Q: What does r²SCAN give for Ga2GeWN4 (P3m1)?
A: The cell volume per atom is 12.9 Å³ per atom.

Q: What does r²SCAN give for rhombohedral Co7 H1 (R-3m)?
A: The cell volume per atom is 9.8 Å³ per atom.

Task: estimate the r2SCAN+rVV10 result for monoclinic P4 S14 Zr3 (C2/m).
Answer: cell volume per atom 24.0 Å³ per atom

Q: What does r2SCAN+U give for rhombohedral Fe2 Ir1 Mn1 O6 (R3)?
A: The cell volume per atom is 10.5 Å³ per atom.

Q: What does r²SCAN give for Zn5O4 (R-3m)?
A: The cell volume per atom is 10.8 Å³ per atom.

Task: estimate the r²SCAN result for Ti3VRu8Ge4 (Pm-3m).
Answer: cell volume per atom 13.7 Å³ per atom

Q: What does r²SCAN give for hexagonal Ba2 Ni1 Ru1 Te6 (P-6m2)?
A: The cell volume per atom is 29.9 Å³ per atom.

Q: What does r2SCAN+rVV10 give for tetragonal Ag2 Mg1 O2 (P4₁2₁2)?
A: The cell volume per atom is 14.1 Å³ per atom.

Q: What does r2SCAN+rVV10 give for LaHfSbO5 (C2/m)?
A: The cell volume per atom is 14.3 Å³ per atom.

Task: estimate the r2SCANh result for monoclinic Hf1 Na2 S3 (C2/m).
Answer: cell volume per atom 20.7 Å³ per atom

Q: What does r²SCAN give for tetragonal Co1 Pt2 (I4₁/amd)?
A: The cell volume per atom is 14.2 Å³ per atom.

Task: estimate the HSE06+D3 result for trigonal In2 Se5 Tl4 (P31m).
Answer: cell volume per atom 30.3 Å³ per atom

Task: estimate the r²SCAN result for ZrNiSi (Pnma).
Answer: cell volume per atom 14.8 Å³ per atom

Task: estimate the r2SCAN+rVV10 result for triclinic F8 Mg1 Mo1 (P-1).
Answer: cell volume per atom 12.9 Å³ per atom

Task: estimate the r2SCAN+rVV10 result for monoclinic Se5 V3 (P2₁/m).
Answer: cell volume per atom 20.5 Å³ per atom

Task: estimate the r²SCAN result for orthorhombic Mo4 Si1 (Pnnm).
Answer: cell volume per atom 15.0 Å³ per atom

Task: estimate the r²SCAN result for triclinic In2 Nb1 Sn1 (P-1) (no spin).
Answer: cell volume per atom 23.5 Å³ per atom

Q: What does r²SCAN give for rhombohedral Cu1 Mg1 Mo2 N3 (R-3m)?
A: The cell volume per atom is 10.3 Å³ per atom.

Q: What does r2SCAN+rVV10 give for MgZr2SnO6 (Pc)?
A: The cell volume per atom is 12.6 Å³ per atom.

Task: estimate the r2SCAN+U result for orthorhombic As1 Fe1 Li1 O4 (I2₁2₁2₁).
Answer: cell volume per atom 13.2 Å³ per atom

Task: estimate the r2SCAN+U result for monoclinic Fe1 O5 V1 Zn1 (C2/c).
Answer: cell volume per atom 12.1 Å³ per atom

Q: What does r²SCAN give for Fe2AlSn (Pmn21)?
A: The cell volume per atom is 14.7 Å³ per atom.

Q: What does r2SCAN+rVV10 give for triclinic (C₆H₁₆O₃N₂)Cl₂·H₂O (P1)?
A: The cell volume per atom is 8.8 Å³ per atom.
As measured, it has a volume of 9.15 Å³/atom (100 K, diffraction).

Task: estimate the r2SCAN+U result for monoclinic F1 O4 V3 (Cc).
Answer: cell volume per atom 10.7 Å³ per atom

Task: estimate the r²SCAN result for Sr2YSbO6 (P21/c).
Answer: cell volume per atom 14.1 Å³ per atom

Task: estimate the r²SCAN result for orthorhombic In1 N4 Nb1 W1 (Pmma).
Answer: cell volume per atom 12.4 Å³ per atom

Task: estimate the r2SCAN+rVV10 result for orthorhombic Ag1 Cu3 O2 P1 (Amm2).
Answer: cell volume per atom 12.5 Å³ per atom

Q: What does r2SCAN+rVV10 give for monoclinic Br1 Pd1 Sc1 Te2 (C2/m) (no spin)?
A: The cell volume per atom is 27.5 Å³ per atom.

Q: What does r²SCAN give for double perovskite Ca₂CrOsO₆?
A: The cell volume per atom is 11.1 Å³ per atom.

Q: What does r²SCAN give for V2RuSi6 (Fddd)?
A: The cell volume per atom is 12.5 Å³ per atom.

Q: What does r²SCAN give for RbBeSb (P213)?
A: The cell volume per atom is 28.8 Å³ per atom.

Task: estimate the r2SCAN+rVV10 result for MgZn2Be2Te5 (P2221).
Answer: cell volume per atom 26.6 Å³ per atom